Calculated properties

[r²SCAN] PdO2F (space group C222_1, #20): volume per atom = 12 A^3/atom
[PET-OMAD-S (machine-learned potential)] Ag2CuSiTe4 (space group I-42m, #121), +2% uniaxial strain along [001]: volume per atom = 28 A^3/atom
[mBEEF] VPd2 (space group Immm, #71), -2.4% uniaxial strain along [001]: volume per atom = 14 A^3/atom; vs experiment: unstrained VPd2 (Immm): volume = 14.18 Å³/atom (diffraction)
[PBEsol] SrPdP (space group I4_1md, #109): volume per atom = 21 A^3/atom
[HISS+SOC] CaRh3SiGe (space group P-6m2, #187): volume per atom = 16 A^3/atom
[PET-MAD-S 1.6+D3(BJ) (machine-learned potential)] NaLi2BiBr6 (space group R-3, #148): volume per atom = 28 A^3/atom
[r²SCAN] BaMg2P2O8 (space group R-3, #148): volume per atom = 12 A^3/atom
[PET-MAD-S 1.6 (machine-learned potential)] CsBrF2 (space group R-3m, #166) (remark: doubtful: it relaxed to a cell whose proportions differ from the given one's by over 8%): volume per atom = 31 A^3/atom
[PBEsol] CdSnBi2 (space group I-42d, #122): volume per atom = 37 A^3/atom
[MACE-MPA-0 (machine-learned potential)] BaAl2As2 (space group R-3m): volume per atom = 27 A^3/atom
[PBEsol] Ca4MnFeN4 (space group Cm, #8) (remark: not the ground state): volume per atom = 15 A^3/atom
[r²SCAN] AlN (aluminum nitride) (space group P4_2/mnm, #136), +3% uniaxial strain along [110]: volume per atom = 11 A^3/atom; vs experiment: unstrained AlN (P63mc): volume = 10.43 Å³/atom (diffraction)
[HSE06] Ba2TlTaO6 (space group Fm-3m, #225), +1.6% uniaxial strain along [001]: volume per atom = 15 A^3/atom
[PET-OMat-S (machine-learned potential)] ScRhFeCd (space group I-4m2, #119): volume per atom = 17 A^3/atom
[r2SCAN+rVV10] ordered Hf0.2Zr0.8S2 (space group C2/m, #12): volume per atom = 23 A^3/atom
[PET-OMat-S (machine-learned potential)] MgTiPdIn (space group P4mm, #99): volume per atom = 19 A^3/atom